Simulation summary

[r²SCAN] PrTa3O9 [Cmmm]: crystal density = 7.58 g/cc, ΔE vs. competing phases = 14 meV/atom
[r²SCAN] AlTa2N3 [P63/mmc]: formation energy from the elements = -1.4 eV/atom
[r²SCAN] wurtzite-derived zinc silicon nitride: net magnetic moment μ = 0.0 μ_B/atom
[r²SCAN] LiY2Ga3 [P3m1]: net magnetic moment μ = 0.0 μ_B/atom
[a fit to the RPA's screening (on r2SCAN's bands)] BaAg2Te2 [Pnma]: screening wavenumber = 1.21 Å⁻¹
[r²SCAN] Y3S4 [Pm-3m]: formation energy from the elements = -2.3 eV/atom
[r²SCAN] orthorhombic perovskite sodium tantalate [Pnma]: average volume per atom = 12 Å3/atom [expt.: volume 12.54 Å³/atom (diffraction)]
[r²SCAN] CaMg6ZrB4 [P3m1]: average volume per atom = 17 Å3/atom